First-principles data

r2SCAN run on InAl3As3P (Amm2) finished: E_f = -0.6 eV per atom
PBEsol run on LaTeSe2O (P4/nmm), +0.75% biaxial strain in the (001) plane finished: theoretical bandgap = 0.0 eV
HSE06 run on Ni2Si (Pnma), +1% uniaxial strain along [010] finished: density of electronic states g(E) within roughly 0.4 eV on either side of the Fermi level = 0.266 states/eV per atom
PBEsol run on zircon-type LuVO4 (I41/amd), +3% biaxial strain in the (001) plane finished: atomic volume = 13 Å^3/atom [lab value: unstrained LuVO4 (I41/amd): volume 12.80 Å³/atom (298 K, diffraction)]
r2SCAN run on AgCuPS4 (I-4), +0.75% biaxial strain in the (001) plane (remark: doubtful: the average over energy may be far from the value at the Fermi level itself, and can even change the other way) finished: density of electronic states g(E) within roughly 0.2 eV on either side of the Fermi level = 0.624 states/eV per atom
r2SCAN+D3(BJ) run on As2Se3 (arsenic triselenide) (Pnma) finished: hole eff. mass (directional harmonic avg.) = 0.765 mₑ
HSE06 run on C13H11Br2N2Sb (Cm), +1% biaxial strain in the (001) plane finished: theoretical smallest direct gap = 3.005 eV, strain energy Es = 0.159 meV atom⁻¹, average in-plane stress (tensile positive) = 0.074 GPa
PET-MAD-S 1.6 (machine-learned potential) run on LiIn3Sb2Te2 (P-4m2) finished: elastic modulus C44 = 19.24 GPa, ν_VRH = 0.290, isotropic aggregate VP = 3.205 km s⁻¹, S-wave velocity of the polycrystalline material = 1.744 km s⁻¹, θD^el = 178.7 K
r2SCAN run on PbS (lead sulfide) (Amm2), biaxially strained by +1% in the (001) plane finished: strain energy Es = 0.444 meV atom⁻¹, average in-plane stress (tensile positive) = 0.267 GPa
SevenNet-0 (machine-learned potential) run on Pb2NbO4 (I4/mmm) finished: E_f = -1.7 eV per atom
PET-OMat-S (machine-learned potential) run on V3Si4C7 (R3m), external pressure of 7.5 GPa finished: atomic volume = 11 Å^3/atom
PET-OMat-S (machine-learned potential) run on Mn2B2Ge (Cmmm) finished: Voigt–Reuss–Hill shear modulus = 57.56 GPa, E_Hill = 157.1 GPa, ν_VRH = 0.365, isotropic aggregate VP = 6.162 km s⁻¹, S-wave velocity of the polycrystalline material = 2.841 km s⁻¹, θD^el = 449.8 K
PBEsol run on Si3C2Ge (Cm), +1.5% biaxial strain in the (001) plane, other dimensions held finished: mean nearest-neighbour (NN) spacing = 1.990 angstrom, d_min(C–first shell) = 1.892 angstrom, largest C–ligand distance in the first coordination shell = 2.062 angstrom
HISS run on Au2NiSn (R3m) finished: density of electronic states g(E) within roughly 0.2 eV on either side of the Fermi level = 0.335 states/eV per atom, mean carrier speed at the Fermi energy = 9.548 10⁵ m/s
rev-vdW-DF2 run on Ti2MoS4Se2 (Cm) finished: atomic volume = 19 Å^3/atom
r2SCAN run on MoOs3 (Pmmn), biaxially strained by +1.5% in the (100) plane finished: atomic volume = 15 Å^3/atom
LDA run on Cd2Al3GaS8 (C2) finished: theoretical smallest direct gap = 2.600 eV
PET-OMat-S (machine-learned potential) run on NbCu2 (Immm) (remark: doubtful: it relaxed to a cell whose proportions differ from the given one's by over 8%) finished: lowest zone-center optical phonon frequency (negative if imaginary) = 149.2 1/cm
PBEsol run on Ba2WInO6 (Fm-3m) finished: isotropic aggregate VP = 5.721 km s⁻¹, S-wave velocity of the polycrystalline material = 3.078 km s⁻¹, θD^el = 424.9 K
PET-OMAD-S (machine-learned potential) run on Ga6AlAsSb6 (R3m), biaxially strained by -1% in the (0001) plane finished: atomic volume = 27 Å^3/atom
TASK run on Sr2CaBr6 (C2/m) finished: theoretical smallest direct gap = 6.554 eV
PBEsol run on Y2S2Te (I4/mmm) finished: hole eff. mass (directional harmonic avg.) = 0.298 mₑ, median ħω of optical transitions = 3.622 eV
BEEF-vdW run on Pt3Cu3Ga2 (Pmmm) finished: density of electronic states g(E) within roughly 0.2 eV on either side of the Fermi level = 0.271 states/eV per atom
LDA run on C2H12F6N6Ti (C2/m), +1.2% biaxial strain in the (001) plane finished: theoretical bandgap = 2.9 eV
HSE06 run on Sn2ZnO3 (P21/m) finished: theoretical bandgap = 1.3 eV
HSE06 run on Ti2Te3 (R-3), +3% biaxial strain in the (10-10) plane, other dimensions held finished: density of electronic states g(E) within roughly 0.2 eV on either side of the Fermi level = 0.501 states/eV per atom, strain energy Es = 17.35 meV atom⁻¹, average in-plane stress (tensile positive) = 3.472 GPa
HSE06 run on Ta2GaC (R-3m) finished: E_f = -0.5 eV per atom
PBEsol run on Mg2LaBiO6 (R3), R3 configuration, 25% heteroatomic pairs finished: theoretical bandgap = 1.5 eV
r2SCAN run on Sn3PbTe4 (Pm-3m), external pressure of 3 GPa finished: atomic volume = 31 Å^3/atom
LDA run on NbPt2 (Fd-3m) finished: atomic volume = 16 Å^3/atom [lab value: NbPt2 (Immm): volume 15.60 Å³/atom (diffraction)]
PBEsol run on SrCaMg2Zn2Ge4 (C222), -1% [001] uniaxial strain finished: atomic volume = 21 Å^3/atom
HSE12 run on Fe2Pt (P-3m1) finished: atomic volume = 14 Å^3/atom